Calculated properties

ScLuTi2O6 (space group P-3m1); MACE-MPA-0 (machine-learned potential) (remark: without LO-TO splitting); maximum zone-center phonon frequency (no LO-TO splitting): 576 cm-1
K2TaNbO6 (space group P4/mmm); HSE06@PBE; calculated smallest direct gap: 3.850 eV
Na2PtO2 (space group Immm); PBE; lattice constant a: 3.175 Å; lattice parameter b: 4.642 Å; c-axis lattice parameter: 9.582 Å; volumetric mass density: 6.422 g/cm^3; mean distance to the closest neighbouring atom: 2.180 Å; shortest O–neighbor distance in the first coordination shell: 2.069 Å; vs lab value: a = 3.119, b = 4.585, c = 9.588 Å (diffraction, on the paper's own axes)
AlSb (space group P63/mmc); rSCAN (remark: doubtful: it includes the strain energy of another functional's geometry); energy difference ΔE with respect to the zincblende phase: 294.0 meV atom⁻¹
NbSi2C3 (space group I-4m2); PET-OMat-S (machine-learned potential) (remark: without LO-TO splitting); maximum zone-center phonon frequency (no LO-TO splitting): 765 cm-1
ordered Mg0.5Zn0.5O (space group R-3m), -1.5% biaxial (0001) strain at constant perpendicular cell length; rigid-ion Morse (force field); E_strained − E_unstrained: 5.860 meV atom⁻¹; average in-plane stress (tensile positive): -7.029 GPa
Sr2TiNbO6 (space group P4/mmm); MACE-MPA-0 (machine-learned potential); wavenumber of the lowest-lying optical phonon at the Brillouin zone centre (negative if imaginary): 72.73 cm-1
GaAlPAs (space group P3m1); PBEsol; calculated bandgap: 1.08 eV
GeSb2Te4 (space group R3m); rev-vdW-DF2; volumetric mass density: 6.290 g/cm^3; mean distance to the closest neighbouring atom: 2.993 Å; lattice constant a: 4.282 Å; c-axis lattice parameter: 41.23 Å; shortest distance between germanium and a neighbouring atom: 2.853 Å; vs lab value: GeSb2Te4 (stable, layered, R-3m): density 6.467 g/cm³ (calculated from lattice parameters)
TaMoN2 (space group P6_3/mmc), biaxially strained by -1.5% in the (10-10) plane; r2SCAN; density of states within about 0.2 eV of the Fermi energy: 0.250 states/eV per atom; E_strained − E_unstrained: 12.37 meV atom⁻¹; average in-plane stress (tensile positive): -12.70 GPa
Sr3ReH7 (space group P6_3/mmc), -1.5% uniaxial strain parallel to [0001]; HSE06@PBE; calculated smallest direct gap: 1.849 eV
FeSi-type RuSi (space group P2_13); HSE06 (remark: doubtful: the step to a band edge, which was taken from another method's bands, may not hold here); calculated smallest direct gap: 0.726 eV; vs lab value: band gap 0.26 eV (electrical transport)
TlRbNiF4 (space group I4mm); PET-OMat-S (machine-learned potential) (remark: without LO-TO splitting); maximum zone-center phonon frequency (no LO-TO splitting): 366 cm-1
hexagonal close-packed Ir, P = 5 GPa; PBEsol (remark: doubtful); mean Fermi speed: 5.506 10⁵ m/s
Cs2SeBr6 (space group Fm-3m), -1.2% uniaxial strain along [111]; PBEsol; E_strained − E_unstrained: 0.353 meV atom⁻¹; axial stress under uniaxial loading (tensile positive): -0.253 GPa
C15 ZrFe2; PBEsol; bulk elastic modulus: 175 GPa; vs lab value: bulk modulus 148.2 GPa (C15, 0.9% porosity, ultrasonic velocities)
InSb, +2% uniaxial strain parallel to [110]; PBE; E_strained − E_unstrained: 2.214 meV atom⁻¹; axial stress under uniaxial loading (tensile positive): 0.990 GPa
SrCaRu2O6 (space group P4/mmm), P = 8 GPa; LDA; spin polarization ratio near the Fermi energy: 10.46 %
δ-WN (space group P-6m2); MACE-MPA-0 (machine-learned potential); elastic tensor component C44: 190.2 GPa; ν (Hill average): 0.312; longitudinal wave velocity of the polycrystalline aggregate: 6.864 km s⁻¹; S-wave velocity of the polycrystalline material: 3.585 km s⁻¹; Debye temperature from elastic constants: 557.3 K
Li5VP2O9 (space group I4/mcm), +0.5% biaxial strain in the (100) plane; MACE-MPA-0 (machine-learned potential); E_strained − E_unstrained: 0.239 meV atom⁻¹; average in-plane stress (tensile positive): 0.743 GPa
Pb2HfTiO6 (space group R3m); LAK; E_form: -2.81 eV per atom
BaCdF2Cl2 (space group R-3m); LDA; calculated smallest direct gap: 3.106 eV
BiSbSe3, freestanding sheet, +4% in-plane biaxial strain; rev-vdW-DF2 (remark: without LO-TO splitting); maximum zone-center phonon frequency (no LO-TO splitting): 174 cm-1
Sr2CuTeO6 (space group I4/m), +0.8% biaxial strain in the (001) plane; r2SCAN; lattice constant a: 5.467 Å; c-axis lattice parameter: 8.461 Å; volumetric mass density: 6.072 g/cm^3; mean distance to the closest neighbouring atom: 2.076 Å; shortest O–neighbor distance in the first coordination shell: 1.913 Å; maximum first-shell O–neighbour separation r_max: 1.994 Å; vs lab value: unstrained Sr2CuTeO6 (I4/m): a = 5.431, c = 8.466 Å (diffraction)